When SrMn(PO$_{4}$)$_{2}$ in C2/m is calculated with r²SCAN+U, the net magnetic moment is 0.0 μB/atom.
When Mn in Im$\bar{3}$m is calculated with r2SCAN, the net magnetic moment is 0.0 μB/atom.
We ran r²SCAN+U on BaCo$_{3}$(P$_{2}$O$_{7}$)$_{2}$ in P2$_{1}$/c and found that its net magnetic moment is 0.0 μB/atom.
We ran r2SCAN on La5Ti2O12 in C2/m and found that its net magnetic moment is 0.1 μB/atom.
When m = 4 monophosphate tungsten bronze W$_{2}$O$_{4}$(PO$_{4}$) is calculated with r²SCAN+U, the net magnetic moment is 0.1 μB/atom.
We ran r2SCAN on BiCu2O2(PO4) in Pnma and found that its net magnetic moment is 0.0 μB/atom.
When Sr$_{3}$CrTi$_{2}$O$_{9}$ in C2/m is calculated with r²SCAN+U, the net magnetic moment is 0.0 μB/atom.
When rock-salt EuTe is calculated with r²SCAN+rVV10, the net magnetic moment is 3.5 μB/atom.
When Gd$_{6}$BiO$_{12}$ in R$\bar{3}$ is calculated with r2SCAN, the net magnetic moment is 2.2 μB/atom.
We ran r2SCAN on Sr3CoON2 in P4/mmm, no. 123 and found that its net magnetic moment is 0.0 μB/atom.
We ran r2SCAN on Ba$_{3}$Lu$_{2}$O$_{7}$ in I4/mmm and found that its net magnetic moment is 0.2 μB/atom.
We ran r²SCAN+U on Ba$_{2}$FeSbO$_{6}$ in Fm$\bar{3}$m and found that its net magnetic moment is 0.0 μB/atom.
When Rb$_{2}$NaVF$_{6}$ in R$\bar{3}$m is calculated with r²SCAN+U, the net magnetic moment is 0.2 μB/atom.
We ran r²SCAN+U on V$_{5}$O$_{12}$ in C2 and found that its net magnetic moment is 0.0 μB/atom.
When LiCoPO4 (olivine, orthorhombic, Pnma) is measured, the saturation moment per atom is 0.5143 μB (along b, pulsed-field magnetization). When LiCoPO4 in C2/c is calculated with r²SCAN+U, the net magnetic moment is 0.0 μB/atom.
We ran r²SCAN+U on MgMnP$_{2}$O$_{7}$ in C2 and found that its net magnetic moment is 0.0 μB/atom.
When Sr$_{4}$GaRuO$_{8}$ in Cmmm is calculated with r2SCAN, the net magnetic moment is 0.0 μB/atom.
We ran r2SCAN on RuP3O9 in C2/c and found that its net magnetic moment is 0.0 μB/atom.
We ran r²SCAN+U on Ga$_{2}$CrMoO$_{6}$ in C2/c and found that its net magnetic moment is 0.0 μB/atom.
When TiTaO$_{4}$ in Cmm2 is calculated with r²SCAN+U, the net magnetic moment is 0.0 μB/atom.
We ran r²SCAN+rVV10 on RuOF2 in Immm and found that its net magnetic moment is 0.0 μB/atom.
When perovskite RbPdF$_{3}$ is calculated with r2SCAN, the net magnetic moment is 0.0 μB/atom.
We ran r²SCAN+U on Ni$_{3}$(O$_{2}$)$_{4}$ in R$\bar{3}$ and found that its net magnetic moment is 0.1 μB/atom.
When CeRuAsO in P4/nmm is calculated with r2SCAN, the net magnetic moment is 0.2 μB/atom.